Simulation summary

PBEsol run on wurtzite AlN with 8.33% Be on the cation sublattice and 8.33% O on the anion sublattice, zero stress, one Al₄₄Be₄N₄₄O₄ special quasirandom structure (SQS) (remark: not checked against measurements) finished: cell length a = 3.098 angstrom, lattice parameter c = 4.938 angstrom
RPBE//r2SCAN+rVV10 run on (110) surface of MgF₂, reaction Mg* + 2 F* + Si(CH3)3(OCH3)(g) → Mg vacancy + MgF(OCH3)(g) + SiF(CH3)3(g) at a top Mg atom (originally bonded to 5 F), surface unit cell of 1.58 nm² (remark: r2SCAN+rVV10 missed its lab check on which materials etch) finished: energy of the overall reaction per atom removed = 4.46 eV
r2SCAN run on reduced-density amorphous InGaZnO₄ (ρ = 4.75 g cm⁻³), O atom (bonded to 2 In and 1 Zn; 3.59 Å from the defect) at interstitial H (charge -1; as a hydroxyl; nearest metals In at 2.5 Å, Zn at 2.5 Å, In at 2.8 Å, Ga at 2.9 Å and In at 3.0 Å) (remark: not checked against measurements; a learned potential made the glass; metals trap two of the electrons, and in HSE06 such forms are almost never as stable as charge +1; without the cell's charged background, about 0.2 eV higher per unit of positive charge; with the core hole its sign may differ) finished: O 1s binding energy shift in the initial-state approximation, relative to the O mean in the pristine film = -0.25 eV, initial-state O 1s core-level shift (CLS) from the same atom's binding energy in the pristine structure = -0.02 eV
ωB97M-V/SMD//B3LYP-D4 run on aqueous hydrolysis of the silicon–nitrogen bond by H2O in silicon nitride modeled as the Si(OH)₃-NH₂ cluster, model with 6 extra explicit waters, reacting associatively in pure water (remark: this method missed its lab check) finished: electronic energy of INT3 (adduct) relative to the separated reactants = -87.3 kJ mol⁻¹, TS4 electronic energy relative to infinitely separated reactants (Si-N bond scission) = -65.9 kJ mol⁻¹, ΔEel(separated reactants → product complex) = -96.3 kJ mol⁻¹
r2SCAN+rVV10 run on fluorinated monoclinic HfO2(-111), with 18.3 F per nm², band of the Hf-F stretch of F bonded to two Hf (mixed with the antisymmetric Hf-F stretch of F bonded to three Hf; skeletal bend at Hf bonded to five F and three O; 6 modes per cell), 1.3 nm² cell (remark: less sure, as it couples to atoms that were held) finished: weight of the assigned motion in the band = 49 %
B2GP-PLYP-D3(BJ)//ωB97X-D3(BJ) run on gas-phase dissociative ionization e⁻ + TiF4(PMe3) → TiF4⁺ + PMe3 + 2 e⁻ (remark: not checked against measurements) finished: thermochemical threshold at 0 K = 15.16 eV
ωB97M-V//r2SCAN+rVV10 run on AlMe3 adsorbed on bare β-Ga2O3(010), adsorbed as the whole molecule, 0.73 per square nanometre (remark: not checked against measurements; partly dissociated, with a bond stretched by over 18%; the surface is metastable, as it has a lower form; at best metastable, as a reacted form is lower in r2SCAN+rVV10) finished: adsorption energy relative to ½ Al2Me6 = -2.24 eV
scalar-relativistic r2SCAN run on isolated neutral Mn–Br diatomic system, lowest-energy state found, separate α and β spatial orbitals finished: net number of unpaired spins at a separation of 1.2 Å = 4, net number of unpaired spins at a separation of 1.3 Å = 4, net number of unpaired spins at a separation of 1.4 Å = 4, net number of unpaired spins at a separation of 1.5 Å = 4, net number of unpaired spins at a separation of 1.6 Å = 4, net number of unpaired spins at a separation of 1.8 Å = 4
RPBE run on CaAg (Cmcm), axes a < c < b finished: cell length a = 4.156 angstrom, cell length b = 11.612 angstrom, c = 4.768 angstrom [measured: a = 4.058, b = 11.457, c = 4.654 Å (diffraction, on the paper's own axes)]
r2SCAN run on amorphous phase of In-Ga-Zn-O with 1:1:2 cation stoichiometry, O atom (bonded to 1 In, 1 Ga and 2 Zn; 2.72 Å from the defect) at interstitial H (charge -1; as a hydroxyl; nearest metals In at 2.5 Å, In at 2.6 Å, Zn at 2.6 Å, Zn at 2.8 Å and In at 2.9 Å) (remark: not checked against measurements; a learned potential made the glass; metals trap two of the electrons, and in HSE06 such forms are almost never as stable as charge +1; without the cell's charged background, about 0.2 eV higher per unit of positive charge; with the core hole its sign may differ) finished: O 1s binding energy shift in the initial-state approximation, relative to the O mean in the pristine film = 0.19 eV, initial-state O 1s core-level shift (CLS) from the same atom's binding energy in the pristine structure = -0.07 eV
RPBE on rescaled r2SCAN geometries run on Cu (No. 225), freestanding (110) thin film (t = 0.76 nm), 6 atomic layers thick, top surface covered by an ordered nitrogen overlayer at 5.5 atoms nm⁻², T = 300 K, current ∥ [001] (remark: not checked against measurements) finished: conductance per unit width in the ballistic limit (Fermi energy shifted by -0.2 eV) = 5.89 G₀/nm, conductance per unit width in the ballistic limit (Fermi energy shifted by -0.1 eV) = 5.59 G₀/nm, conductance per unit width in the ballistic limit (Fermi energy shifted by +0.1 eV) = 5.16 G₀/nm, conductance per unit width in the ballistic limit (Fermi energy shifted by +0.2 eV) = 5.81 G₀/nm
r2SCAN+rVV10//rev-vdW-DF2 run on the reaction cyclo[CCCHCHCH]* → CHCHCHCC* on Si-terminated NbSi2(10-12) (remark: not checked against measurements; the surface itself rearranges) finished: reaction energy with each species adsorbed separately = 0.08 eV
ωB97X-D3(BJ) run on gaseous AlHEt2, name: diethylhydridoaluminium finished: stockholder (Hirshfeld) charge on Al = 0.54 e, Hirshfeld atomic charge of the terminal H on the Al centre = -0.18 e, Hirshfeld charge q(Et) of each ethyl ligand = -0.18 e
PBEsol + Boltzmann transport with a constant relaxation time run on Lu₂Zn₁₇ (No. 166), geometry optimized at the r²SCAN level (remark: the same calculation in r2SCAN missed its lab check on Hall coefficients for a constant mean free path; the mean Hall coefficient's sign depends on the scattering that is assumed) finished: low-field ordinary Hall constant at 295 K for a field applied along the a direction (positive if hole-like) = -0.760 ×10⁻¹⁰ m³/C, normal Hall coefficient at 295 K in a weak magnetic field parallel to c (negative for n-type conduction) = 1.51 ×10⁻¹⁰ m³/C, directionally averaged low-field Hall coefficient R0 at T = 295 K = -0.003 ×10⁻¹⁰ m³/C
PBEsol ΔSCF on r2SCAN+rVV10 geometries run on bare Ge(100), with buckled dimers (p(2×2)), surface Ge atom (bonded to H and 3 Ge; 0.5 Å below the adsorbate-free surface's top heavy atom) beside reacted AsH3 (split into AsH2 (on Ge) and H (on Ge)), coverage 0.78 per nm² (remark: its lab check passed, but had no case like this; a 3p hole stands in for the 3d one; other products may be lower) finished: germanium 3d5/2 ionisation energy referred to the adsorbate-free surface's vacuum level after calibration against a single measured line = 33.98 eV, Ge 3d5/2 binding energy shift relative to the substrate peak = 0.15 eV
LAK on r2SCAN geometries run on amorphous In-Zn-O with In:Zn = 1:1, In atom (neighbours O at 2.05, 2.06, 2.14, 2.23 and 2.25 Å; nearest metal Zn at 3.09 Å; 4.46 Å from the defect) at an O vacancy holding two H (charge +1; as two H on metals; the missing O was bonded to 2 In and 1 Zn; nearest metals Zn at 1.8 Å, In at 2.1 Å, In at 2.2 Å, In at 3.2 Å and In at 3.4 Å) (remark: a learned potential made the glass; the structure isn't a minimum in HSE06; this form is never the stable one in HSE06) finished: s-projected atomic spin population (PAW sphere) = -0.001 electrons, atomic p spin population (PAW sphere) = -0.001 electrons, nd↑ − nd↓ in the atom's PAW sphere = 0.001 electrons
scalar-relativistic ωB97M-V run on isolated neutral H–Ge diatomic system, classical trajectories on the repulsive branch of the lowest potential curve found, at the stated c.m. energy (remark: not checked against measurements) finished: diffusion cross section at 100 eV = 0.847 Å², diffusion cross section at 300 eV = 0.369 Å², diffusion cross section at 1000 eV = 0.132 Å², diffusion cross section at 3000 eV = 0.0414 Å²
r2SCAN+rVV10 run on clean Ru(0001), reaction Ru(dmbd)(CO)3 → C9H9O3Ru* + H* (dissociative adsorption; dmbd = 2,3-dimethylbutadiene), surface cell area 1.01 nm² (remark: not checked against measurements; a further reaction gives a lower product; other bonds change too) finished: energy of the product relative to the separated reactants = -4.32 eV
PBEsol run on diffusion of the Co self-interstitial along the Σ3 (112)[1-10] symmetric tilt grain boundary in fluorite CoSi2 (remark: not checked against measurements; not relaxed in its magnetic state) finished: migration barrier Em, [1-10] direction = 1.72 eV
PBEsol run on wurtzite GaN with Be on 18.8% of the cation sites and compensating vacancies on 6.25% of the N sites, fully relaxed, one Ga₃₉Be₉N₄₅ SQS, uniform switching through the layered hexagonal (P6_3/mmc) structure (remark: the same calculation in r2SCAN+rVV10 missed its lab check; real films switch at far lower fields) finished: ideal coercive field from the steepest point of the switching energy profile, forward = 46.5 MV/cm, ideal coercive field from the steepest point of the switching energy profile, backward = 42.2 MV/cm
ωB97X-D3(BJ) run on gas-phase ligand-exchange reaction MoCl₅ + Si₂H₆ → MoHCl₄ + SiH₃SiH₂Cl finished: ΔS_rxn at 298 K and 1 bar = 29.1 J/(mol K), vibrational zero-point term in ΔrH = 2.3 kJ mol⁻¹
HSE06 run on ordered In₀.₁₂₅Al₀.₈₇₅N (No. 8), Sb_Al, ordered alloy, Wyckoff position 2a, coordinated by 4 N at an average distance of 1.91 Å (remark: a charge may not be stable; the host's gap may be too narrow) finished: (2+/+) charge transition level above the VBM = 2.76 eV, (2+/+) charge transition level below the CBM = 1.79 eV, (+/0) charge transition level above the VBM = 2.83 eV, (+/0) charge transition level below the CBM = 1.72 eV
RPBE on r2SCAN+rVV10 geometries run on a shorted capacitor of polar (Pca21) Hf0.5Zr0.5O2 (001) between V(110) electrodes, 8 cation planes thick, ordered alloy, bcc V strained to fit the film, abrupt single-domain model, polarization counted from cubic fluorite (remark: the same calculation in r2SCAN+rVV10 missed its lab check; includes any change in the interface's bonding) finished: ferroelectric modulation of the electron barrier height (polarisation away from minus towards the electrode) = 0.44 eV
ωB97M-V//ωB97X-D3(BJ) run on gas-phase dissociative ionization e⁻ + YCl2(NEtMe) → YCl2 + NEtMe⁺ (rearranged) + 2 e⁻ (remark: not checked against measurements) finished: thermochemical threshold at 0 K = 8.99 eV
HSE06 + transition-state theory with a kT/h prefactor run on trivalent carbon defect bonded to three silicon atoms near the interface of SiO₂ on the polar faces of 4H-SiC, 0.8 Å into the 4H-SiC from interface 2, the C face, (000-1), of 4H-SiC against SiO2, total charge 0, reaction: C-F + H2O → C-OH + HF (remark: one path at one site in one model; not checked against measurements) finished: log10 of the ZPE-corrected reverse rate constant in s⁻¹ at 125 °C = -36.5, log10 of the ZPE-corrected reverse rate constant in s⁻¹ at 400 °C = -16.1
r2SCAN run on N on O's site in amorphous In-Zn oxide (In:Zn = 2:1) (remark: a learned potential made the glass; not checked against measurements, and a related check on crystals missed) finished: std. dev. of the charge-state transition level ε(+1/-1) over sites = 0.24 eV, intersite standard deviation of the height of the (+1/-1) level above the top of the valence band = 0.23 eV
LDA run on perovskite SrTiO3 with 2 La for Sr and 2 Ga for Ti in 8 formula units, one quasi-random cell, stress-free, space group Amm2, pseudocubic axes a ≤ b ≤ c (remark: the same calculation in r2SCAN+rVV10 missed its lab check; functionals disagree on whether it's polar; the cell is polar, so this may be a frozen ferroelectric's response; omits the quantum motion that keeps real SrTiO3 non-polar) finished: frequency of the soft mode polarized along a = 78 cm⁻¹, soft-mode wavenumber along b = 93 cm⁻¹, polar soft-mode frequency ωSM along c = 93 cm⁻¹, relative contribution of the soft mode to the lattice dielectric constant along a = 0.78, soft-mode fraction of the ionic dielectric constant along b = 0.32, soft-mode fraction of the ionic dielectric tensor component ε_ion,cc = 0.32
r2SCAN run on wurtzite AlN with 8.33% La on the cation sublattice, the La atoms occupying only every other basal plane, relaxed lattice, Al₄₄La₄N₄₈ simulation cell (remark: the same calculation in r2SCAN+rVV10 missed its lab check) finished: ordinary component of the high-frequency dielectric tensor, E ⊥ c = 4.67, εzz^∞ (z ∥ c) = 4.75
LAK on r2SCAN geometries run on amorphous In-Ga oxide (In:Ga = 1:1), O atom (bonded to 1 In and 2 Ga; 3.44 Å from the defect) at interstitial H (charge -1; as a hydroxyl; nearest metals Ga at 2.5 Å, In at 2.7 Å, Ga at 2.8 Å, In at 3.1 Å and Ga at 3.3 Å) (remark: such values missed their lab check; a learned potential made the glass; it may ionize in a larger cell; metals trap two of the electrons, and in HSE06 such forms are almost never as stable as charge +1; includes a lasting rearrangement of the glass) finished: ¹⁷O quadrupole coupling constant (C_Q) = 4.64 MHz
LAK on r2SCAN geometries run on amorphous In-Ga-Zn oxide (In:Ga:Zn = 2:1:3), O atom (bonded to 2 In and 2 Zn; 3.02 Å from the defect) at an O vacancy holding one H (charge +1; as H on metal; the missing O was bonded to 2 In and 2 Zn; nearest metals In at 1.9 Å, Zn at 1.9 Å, In at 2.4 Å, Zn at 2.4 Å and Zn at 3.7 Å) (remark: such values missed their lab check; a learned potential made the glass) finished: ¹⁷O quadrupole coupling constant (C_Q) = -2.23 MHz
optB88-vdW//rev-vdW-DF2 run on N₂O on the (111) surface of rhodium precovered with 6.0 chlorine atoms per nm², 1.01 nm² surface supercell (remark: the same calculation in rev-vdW-DF2 missed its lab check on clean surfaces) finished: adsorption energy E_ads (negative = bound) = -0.58 eV, coverage-induced change in adsorption energy from the clean surface (positive if weaker) = 0.00 eV
LDA + Kubo-Greenwood on PBEsol geometries run on HfN (No. 225), random distribution of O on the N sublattice, 12% of N sites, equivalent to 5.8 per 100 total lattice sites, no thermal vibrations, isotropic average (remark: not checked against measurements) finished: residual (zero-temperature) resistivity = 12.7 μΩ cm, residual electrical resistivity normalized by defect concentration = 2.2 μΩ cm per % of sites